First-principles data

Compound & Space group & Case & measured & Method & Mean atomic volume [Å³/atom] \\
\hline
Cs2ZnS2 & Ibam & +3% biaxial strain in the (001) plane & - & PBE & 35 \\
InLiO & P4/mmm & +0.5% biaxial strain in the (001) plane & - & MACE-MPA-0 (machine-learned potential) & 14 \\
Ta3VO10 & Amm2 & - & - & r2SCAN+rVV10 & 16 \\
Ga3Ge2 & P4/mbm & - & - & PET-OMat-S (machine-learned potential) & 20 \\
CeRu2Si2 & I4/mmm & - & volume 17.15 Å³/atom (diffraction) & r²SCAN & 17 \\
luzonite Ga3AlAs4 & P-43m & +1.2% biaxial strain in the (001) plane & - & r²SCAN & 23 \\
copper iron tin selenide (Cu2FeSnSe4) & Fmm2 & -0.8% biaxial strain in the (100) plane & - & PBE & 23 \\
Pb3TiF10 & Pmmm & - & - & PBE & 14 \\
Ti5Ge3 & P63/mcm & - & volume 16.06 Å³/atom (diffraction) & PBE & 16 \\
MnGa2SiO6 & P-6m2 & - & - & SevenNet-0 (machine-learned potential) & 11 \\
Sr2PbMgNb2O9 & P-3m1 & - & - & PET-OMat-S (machine-learned potential) & 13 \\
Ga3N2As & Imm2 & - & - & SevenNet-0 (machine-learned potential) & 15 \\
fcc elemental gallium & - & - & Ga (Cmcm): volume 18.68 Å³/atom (257 K, diffraction) & SevenNet-0 (machine-learned potential) & 19 \\
Sn & Pm-3m & - & Sn (I41/amd): volume 27.06 Å³/atom (298 K, diffraction) & PBE+D2 & 27 \\
Ga4PN3 & P-43m & - & - & PBEsol & 13 \\
CuBiO2 & Immm & -1.5% biaxial strain in the (010) plane & - & LAK & 17 \\